r2SCAN+rVV10 run on Ge1 La1 Ni1 Sn2 (I4mm, tetragonal) finished: DOS near E_F (about ±0.2 eV) = 0.276 states/eV per atom
hybrid DFT (HSE06) run on strontium tin oxide (R-3, rhombohedral) finished: calculated band gap = 4.54 eV [experiment: SrSnO3 (Pnma): band gap = 4.1 eV]
BEEF-vdW run on AlB2-type YB2 (P6/mmm) finished: mean atomic volume = 12.1 Å³ per atom [experiment: volume = 12.12 Å³/atom (diffraction)]
PBEsol on HSE06 bands with spin–orbit coupling run on Ga2AlP3 (P3m1), +2% biaxial strain in the (0001) plane finished: μ_n (directional avg., T = 300 K) = 252.7 cm² V⁻¹ s⁻¹, mean μ_e in the strained plane at 300 K = 302.9 cm² V⁻¹ s⁻¹, electron mobility μ_⊥ (perpendicular to the strained plane, T = 300 K) = 152.2 cm² V⁻¹ s⁻¹, orientation-averaged mobility of holes at 300 K = 324.1 cm² V⁻¹ s⁻¹, average hole mobility in the strained plane at 300 K = 131.3 cm² V⁻¹ s⁻¹, μ_h,⊥ (⊥ to strained plane, T = 300 K) = 709.7 cm² V⁻¹ s⁻¹
DFT (PBEsol) run on Ag1 As2 Sc3 Se2 (P-4m2, tetragonal) (remark: without LO-TO splitting) finished: highest-frequency Γ mode without LO–TO splitting = 280 1/cm
TASK run on Al2Se2ClBr (Cm) (remark: doubtful) finished: directional harmonic mean hole mass ⟨1/m_h*⟩⁻¹ = 1.255 mₑ
SG4 run on C1 Cu3 (P6322, hexagonal) finished: mean atomic volume = 10.7 Å³ per atom
PET-OMat-S (machine-learned potential) run on Ir1 Ti1 (Pnma, orthorhombic) finished: bulk elastic modulus = 186 GPa
DFT (PBEsol) run on K1 Mn1 Se2 (I-4m2, tetragonal) finished: DOS near E_F (about ±0.2 eV) = 0.400 states/eV per atom, avg. Fermi velocity v_F = 3.542 10⁵ m/s, spin polarization near E_F = 99.93 %, largest atomic spin magnetic moment = 3.645 μ_B
hybrid DFT (HSE06) run on Ti3Nb2Zn (Cmmm), on the lattice of Ti3Mo2Zn finished: calculated band gap = 0.00 eV
TPSSh run on Ge1 O4 Ti1 (Cmmm, orthorhombic), at 15 GPa finished: calculated E_g (direct) = 2.396 eV
DFT (PBEsol) run on Cd4 S2 Se3 Zn1 (Imm2, orthorhombic) finished: directional harmonic mean hole mass ⟨1/m_h*⟩⁻¹ = 0.205 mₑ
PET-OMat-S (machine-learned potential) run on As1 Ga4 N1 P1 Sb1 (I-4, tetragonal) finished: lowest ω_opt(Γ) (< 0 if imaginary) = 86.32 1/cm
DFT (r2SCAN) run on Al3 Ga1 N3 Sb1 (Cm, monoclinic) (remark: doubtful: two programs disagree under PBEsol) finished: DOS near E_F (about ±0.2 eV) = 0.342 states/eV per atom
HSE06+D3(BJ) run on Nb2 S8 Sn1 Ti1 (P-1, triclinic), +3% uniaxial strain along [001], other dimensions held finished: DOS near E_F (about ±0.4 eV) = 0.326 states/eV per atom, elastic strain energy = 6.540 meV per atom, uniaxial tensile stress (negative in compression) = 3.614 GPa
TASK run on Cd4 S4 Se1 Zn1 (R3m, rhombohedral) finished: calculated band gap = 2.60 eV
DFT (r2SCAN) run on Zn2Ge2P3As (C2) (remark: without LO-TO splitting) finished: highest-frequency Γ mode without LO–TO splitting = 383 1/cm
DFT (r2SCAN) run on Ba2 Li1 O4 Sc1 (P4/mmm, tetragonal) finished: enthalpy of formation = -2.93 eV atom⁻¹
WC run on Cd1 Ti2 (C2/m, monoclinic) finished: calculated band gap = 0.00 eV
SOGGA11 run on Ba3 O4 Pt1 (I4/mmm, tetragonal) finished: directional harmonic mean hole mass ⟨1/m_h*⟩⁻¹ = 2.962 mₑ, single-crystal elastic constant C11 = 163.1 GPa, single-crystal elastic constant C12 = 102.8 GPa, single-crystal elastic constant C13 = 12.79 GPa, single-crystal elastic constant C33 = 85.45 GPa
optB88-vdW run on S4 Te1 Zr1 (P2/m, monoclinic) (remark: without LO-TO splitting) finished: highest-frequency Γ mode without LO–TO splitting = 306 1/cm
DFT (PBEsol) run on Br1 Cl2 K1 (R-3m, rhombohedral), +4.5% shear strain between [1-100] and [0001] finished: elastic strain energy = 0.074 meV per atom, shear stress component = 0.014 GPa
DFT (r2SCAN) run on Rb2MnF5Br (I4mm) (remark: without LO-TO splitting) finished: highest-frequency Γ mode without LO–TO splitting = 615 1/cm
HSE06+D3(BJ) run on copper aluminum selenide (Pm, monoclinic), at 0.5 GPa (remark: without LO-TO splitting) finished: highest-frequency Γ mode without LO–TO splitting = 388 1/cm